DFT results

At the PBE level, CoMoTa$_2$ (space group Fm$\bar{3}$m) shows a cell volume per atom of 16 Å³/atom. At the PBEsol level, LaLu$_5$O$_{12}$Sc$_2$ (space group Cm) shows a cell volume per atom of 13 Å³/atom. According to SevenNet-0+D3(BJ) (machine-learned potential), BiSbSeTe$_2$ (space group P2$_1$/m) has a cell volume per atom of 31 Å³/atom. Experimentally, MnAlGe (P4/nmm) has a volume of 15.15 Å³/atom (diffraction). At the PBEsol level, Cu2Sb-type manganese aluminum germanide shows a cell volume per atom of 14 Å³/atom. According to RPBE, Ge$_2$Nb$_4$SiSn$_3$ (space group Imm2) has a cell volume per atom of 22 Å³/atom. At the PBE level, MoSi$_6$W$_2$ (space group Immm) shows a cell volume per atom of 14 Å³/atom. At the r2SCAN level, BaO$_6$Te$_2$ (space group Cmcm) shows a cell volume per atom of 15 Å³/atom. Experiment gives TiSe2 (P-3m1) a volume of 21.80 Å³/atom (diffraction). According to LDA, 1T-titanium diselenide has a cell volume per atom of 20 Å³/atom. At the MACE-MPA-0 (machine-learned potential) level, BS$_3$Sc (space group R$\bar{3}$c) shows a cell volume per atom of 19 Å³/atom. At the MACE-MPA-0 (machine-learned potential) level, InSn3 (space group I4/mmm) (remark: doubtful: it relaxed to a cell whose proportions differ from the given one's by over 8%) shows a cell volume per atom of 28 Å³/atom. According to PET-MAD-S 1.6 (machine-learned potential), Ca$_4$HfTe$_{12}$Zr$_3$ (space group P$\bar{1}$) has a cell volume per atom of 31 Å³/atom. At the GFN1-xTB (tight binding) level, 3R-molybdenum sulfide selenide (space group R3m) (remark: doubtful: it relaxed to a cell whose proportions differ from the given one's by over 8%) shows a cell volume per atom of 19 Å³/atom. Experimentally, Sr2CuO3 (Immm) has a volume of 14.54 Å³/atom (diffraction). According to MACE-MPA-0 (machine-learned potential), distrontium cuprate (space group Immm) has a cell volume per atom of 15 Å³/atom. According to LDA, rock salt cesium bromide has a cell volume per atom of 43 Å³/atom. Experimentally, Tl3AsSe3 (R3m) has a volume of 28.50 Å³/atom (diffraction). At the PBE level, thallium arsenic selenide (space group R3m) shows a cell volume per atom of 32 Å³/atom. According to PBE, S$_3$Te (space group Im$\bar{3}$m) has a cell volume per atom of 21 Å³/atom. At the PET-OMat-S (machine-learned potential) level, AsC$_2$Mn$_2$Na$_6$O$_{14}$P (space group Pm) shows a cell volume per atom of 13 Å³/atom. According to PBEsol, SiGeO4 (space group C2221) has a cell volume per atom of 15 Å³/atom. At the LAK level, PZT 50/50 (space group I4mm) shows a cell volume per atom of 14 Å³/atom. According to r2SCAN, Co$_2$Mo$_3$Si$_3$ (space group Cmcm) has a cell volume per atom of 13 Å³/atom. At the PBE level, Ta3Se3S (space group Cm) shows a cell volume per atom of 19 Å³/atom. At the PBEsol level, Cd$_2$HgMgS$_2$Te$_2$ (space group Cm) shows a cell volume per atom of 29 Å³/atom. According to rVV10, GST124 (space group R3m) has a cell volume per atom of 33 Å³/atom. Experimentally, BN (F-43m) has a volume of 5.91 Å³/atom (diffraction). According to r2SCAN+rVV10, boron nitride (space group Fmm2) has a cell volume per atom of 9 Å³/atom. At the EAM (force field) level, L12 Au$_3$Pt (space group Pm$\bar{3}$m) shows a cell volume per atom of 17 Å³/atom. According to PBEsol, Al$_3$InN$_8$Sc$_4$ (space group P2/m) has a cell volume per atom of 10 Å³/atom. At the PBEsol level, L12 Ag$_3$Au shows a cell volume per atom of 17 Å³/atom. According to PBE, Sc3AlN4 (space group R-3m) has a cell volume per atom of 11 Å³/atom. At the PBE+D3(BJ) level, Mo$_2$S$_6$W (space group Cm) shows a cell volume per atom of 17 Å³/atom. At the PBEsol level, GeO$_8$Ti$_3$ (space group R3m) shows a cell volume per atom of 23 Å³/atom. According to PET-OMat-S (machine-learned potential), tin(IV) sulfide (space group Fd$\bar{3}$m) has a cell volume per atom of 24 Å³/atom. At the PBE level, Ga2BiSb (space group P4mm) shows a cell volume per atom of 27 Å³/atom.